Computed values

Q: What does PET-MAD-S 1.6 (machine-learned potential) give for In5AlGa2PAs7 (space group Pm) (-3% (100) biaxial strain)?
A: The atomic volume is 25 A^3/atom.

Task: estimate the LDA result for CsNa4Cl5 (space group Immm).
Answer: atomic volume 25 A^3/atom

Q: What does PET-OMat-S+D3(BJ) (machine-learned potential) give for TiNBr (space group R-3m) (+0.75% (0001) biaxial strain)?
A: The atomic volume is 16 A^3/atom.
As measured, unstrained TiNBr (Pmmn) has a volume of 18.26 Å³/atom (diffraction).

Q: What does mBEEF give for WAs (space group Pnma)?
A: The atomic volume is 16 A^3/atom.

Task: estimate the r²SCAN result for Ti2Co3NiAl10 (space group Amm2).
Answer: atomic volume 14 A^3/atom

Q: What does SevenNet-0 (machine-learned potential) give for BaTiRuO6 (space group P-31m) (at 3 GPa)?
A: The atomic volume is 15 A^3/atom.

Task: estimate the MEAM (force field) result for rock-salt NbC (+1.6% (110) biaxial strain).
Answer: atomic volume 12 A^3/atom
Experimentally, unstrained NbC (Fm-3m) has a volume of 11.16 Å³/atom (diffraction).

Task: estimate the MACE-MPA-0 (machine-learned potential) result for NbRuCo4 (space group F-43m) (+1.5% (111) biaxial strain).
Answer: atomic volume 13 A^3/atom

Task: estimate the r2SCAN+rVV10 result for MoPt3Si5 (space group P3m1).
Answer: atomic volume 16 A^3/atom

Q: What does HSE06 give for Cd3Hg2Se4Te (space group R3m)?
A: The atomic volume is 30 A^3/atom.

Q: What does TM give for Cd3MnS3Se (space group P4/mmm) (remark: not the ground state)?
A: The atomic volume is 20 A^3/atom.

Task: estimate the MACE-MPA-0 (machine-learned potential) result for TiNb2TaC4 (space group P2/m).
Answer: atomic volume 11 A^3/atom

Task: estimate the GGA-PBEsol result for Fe4CoSn4 (space group I4/m).
Answer: atomic volume 17 A^3/atom

Task: estimate the PET-OMat-S (machine-learned potential) result for PtAg (space group R-3m).
Answer: atomic volume 16 A^3/atom

Q: What does HSE06 give for CoRhAs2 (space group P-3m1)?
A: The atomic volume is 14 A^3/atom.

Q: What does r²SCAN give for Sr2Ca4SeTe5 (space group C2/m) (+2% [010] uniaxial strain)?
A: The atomic volume is 33 A^3/atom.

Task: estimate the r²SCAN result for Ir2Co3PtAl2 (space group Pmmm) (-1% biaxial strain in the (001) plane).
Answer: atomic volume 13 A^3/atom

Q: What does MACE-MPA-0 (machine-learned potential) give for NdIr2Cd (space group Pmma)?
A: The atomic volume is 22 A^3/atom.

Task: estimate the r2SCAN+D3(BJ) result for InGaS3 (space group Cmc21) (+0.5% [001] uniaxial strain).
Answer: atomic volume 22 A^3/atom

Task: estimate the r²SCAN result for Mg2Zn5O7 (space group Imm2) (Imm2 order with 43% unlike pairs).
Answer: atomic volume 12 A^3/atom

Q: What does PET-OMat-S (machine-learned potential) give for ScNiGa (space group P-62m) (+1.5% [1-100] uniaxial strain) (remark: doubtful: it relaxed to a cell whose proportions differ from the given one's by over 8%)?
A: The atomic volume is 16 A^3/atom.

Task: estimate the LDA result for Ni2AuTe6 (space group P-31m).
Answer: atomic volume 22 A^3/atom

Task: estimate the PET-OMat-S (machine-learned potential) result for In3Ba2SrAsSb2 (space group Amm2) (remark: doubtful: it relaxed to a cell whose proportions differ from the given one's by over 8%).
Answer: atomic volume 33 A^3/atom

Task: estimate the GGA-PBEsol result for Co3AsO8 (space group R-3m) (at 5 GPa).
Answer: atomic volume 10 A^3/atom

Q: What does HSE06 give for Ag7Al (space group Fmmm)?
A: The atomic volume is 17 A^3/atom.

Q: What does GGA-PBEsol give for ScPt2Pb (space group Cmcm)?
A: The atomic volume is 19 A^3/atom.

Q: What does GGA-PBEsol give for MgVRh2 (space group Fm-3m)?
A: The atomic volume is 14 A^3/atom.

Task: estimate the PET-OMat-S (machine-learned potential) result for WTiIr2O8 (space group Cmm2) (-0.5% (100) biaxial strain).
Answer: atomic volume 11 A^3/atom

Task: estimate the SevenNet-l3i5 (machine-learned potential) result for ScTi2Fe3 (space group P4/mmm).
Answer: atomic volume 14 A^3/atom

Q: What does GGA-PBEsol give for Sr3HfSnO7 (space group I4mm)?
A: The atomic volume is 14 A^3/atom.

Task: estimate the r²SCAN result for In8C4S2TeSe (space group Imm2).
Answer: atomic volume 18 A^3/atom

Q: What does HSE06 give for hawleyite (CdS) (+3% [110] uniaxial strain)?
A: The atomic volume is 26 A^3/atom.
Experiment gives unstrained CdS (F-43m) a volume of 24.81 Å³/atom (diffraction).